Simulation summary

r2SCAN meta-GGA gives Mg2Pt (P6222) a mean atomic volume of 16.8 A^3/atom.
r2SCAN meta-GGA predicts that N32 Ti1 Zn16 Zr15 (P3m1) has a mean atomic volume of 12.2 A^3/atom.
r2SCAN meta-GGA predicts that Hg1 In5 Lu1 Zr1 (P4/mmm) has a mean atomic volume of 22.8 A^3/atom.
r2SCAN meta-GGA predicts that Al1 Ge2 Y2 (Immm) has a mean atomic volume of 21.4 A^3/atom.
r2SCAN+rVV10 gives H4 I5 In4 P1 (P2) a mean atomic volume of 28.1 A^3/atom.
r2SCAN+U predicts that F1 Mo1 O5 V1 (Pc) has a mean atomic volume of 12.8 A^3/atom.
r2SCAN meta-GGA gives ZrN (P63/mmc) a mean atomic volume of 12.1 A^3/atom. When ZrN (Fm-3m) is measured, the volume is 11.99 Å³/atom (diffraction).
r2SCAN+rVV10 predicts that Cd3 Sn1 (Pm-3m) has a mean atomic volume of 22.9 A^3/atom.
r2SCAN meta-GGA gives TlPb6BiNiSi6O21 (R-3) a mean atomic volume of 14.8 A^3/atom.
r2SCAN meta-GGA predicts that In2 S4 Zr1 (Imma) has a mean atomic volume of 24.2 A^3/atom.
r2SCAN meta-GGA gives Cu2 Hf1 Zr1 (Cm) a mean atomic volume of 17.1 A^3/atom.
DFT (PBEsol) predicts that Hf1 Re1 Ta1 W3 (R3m) has a mean atomic volume of 17.2 A^3/atom.
r2SCAN meta-GGA predicts that Sc6IrO12 (R-3) has a mean atomic volume of 11.3 A^3/atom.
r2SCANh predicts that chalcopyrite MgSiN2 (I-42d) has a mean atomic volume of 10.5 A^3/atom.
HSE06 hybrid DFT gives Al2 S1 Si1 (I-42d) a mean atomic volume of 21.6 A^3/atom.
r2SCAN+rVV10 gives F6 In1 Ta1 (R-3) a mean atomic volume of 15.5 A^3/atom.
r2SCAN meta-GGA predicts that In2SbTe (P4/mmm) has a mean atomic volume of 29.0 A^3/atom.
r2SCAN meta-GGA predicts that V2B (P42/mnm) has a mean atomic volume of 11.9 A^3/atom.
r2SCAN meta-GGA predicts that B1 Hf3 Si3 Ti2 (P63/mcm) has a mean atomic volume of 15.6 A^3/atom.
HSE06 hybrid DFT gives Ba2 Li2 O12 S3 (P213) a mean atomic volume of 13.1 A^3/atom.
r2SCAN meta-GGA gives Li5 O5 Sb1 (C2/m) a mean atomic volume of 9.7 A^3/atom. As measured, it has a volume of 9.64 Å³/atom (diffraction).
r2SCAN meta-GGA gives Pb4Ti3GeO12 (I4mm) a mean atomic volume of 13.2 A^3/atom.
r2SCAN meta-GGA gives As1 Ce1 Hf1 O6 (P312) a mean atomic volume of 13.2 A^3/atom.
r2SCAN+rVV10 gives Ag2 Cl6 Ge1 (P-31m) a mean atomic volume of 22.0 A^3/atom.